First-principles data

Crystal & Space group & System & Functional & Remark & Result & measured \\
\hline
PtNi3Al4 & Pm, no. 6 & +3% axial strain in the [010] direction & DFT-PBEsol & - & longest Al bond length in the first coordination shell 2.957 Å; average strain perpendicular to the loading direction -0.851 % & - \\
VPtSSe3 & P3m1, no. 156 & - & PBE+D3(BJ) & - & formation energy per atom -0.53 eV/atom & - \\
PtS2 & P-3m1, no. 164 & - & DFT (LDA) & without LO-TO splitting & ω_max(Γ) 335 cm-1 & PtS2 (P-3m1): highest zone-centre phonon = 343 cm⁻¹ (film, Raman) \\
ordered Si0.5Ge0.5 & P63/mmc, no. 194 & - & DFT-PBEsol & - & atomic volume 17.6 Å3/atom & - \\
Ag3Cu2NiSn2 & Amm2, no. 38 & - & DFT (LDA) & - & density of electronic states g(E) within roughly 0.2 eV on either side of the Fermi level 0.410 states/eV per atom & - \\
NiAs-type MoN & P63/mmc, no. 194 & +3% axial strain in the [1-100] direction & MACE-MPA-0 (machine-learned potential) & - & atomic volume 10.1 Å3/atom & unstrained MoN (P63mc): volume = 10.01 Å³/atom (diffraction) \\
AuAlO2 & P3m1, no. 156 & - & DFT-PBEsol & - & formation energy per atom -1.36 eV/atom & - \\
ordered Sn0.5Ge0.5 & P63/mmc, no. 194 & - & PET-MAD-S 1.6 (machine-learned potential) & - & energy difference ΔE with respect to the I-4m2 phase 44.10 meV/atom & - \\
HfZrTiSe6 & - & atomically thin sheet, strained -0.75% along both in-plane axes & LAK & - & E_vac − E_VBM 5.86 eV & - \\
MnFe2Co & P-6m2, no. 187 & - & DFT-PBE & doubtful & net magnetization 0.60 μB per atom & - \\
ordered Hf0.5Zr0.5O2 & P-4m2, no. 115 & +1% axial strain in the [110] direction & PET-OMat-S+D3(BJ) (machine-learned potential) & - & atomic volume 11.2 Å3/atom & - \\
LiAsO3 & R-3c & +1% biaxial strain in the (0001) plane & DFT-PBEsol & - & strain energy 0.675 meV/atom; half-trace of the in-plane stress tensor (compression negative) 1.415 GPa & - \\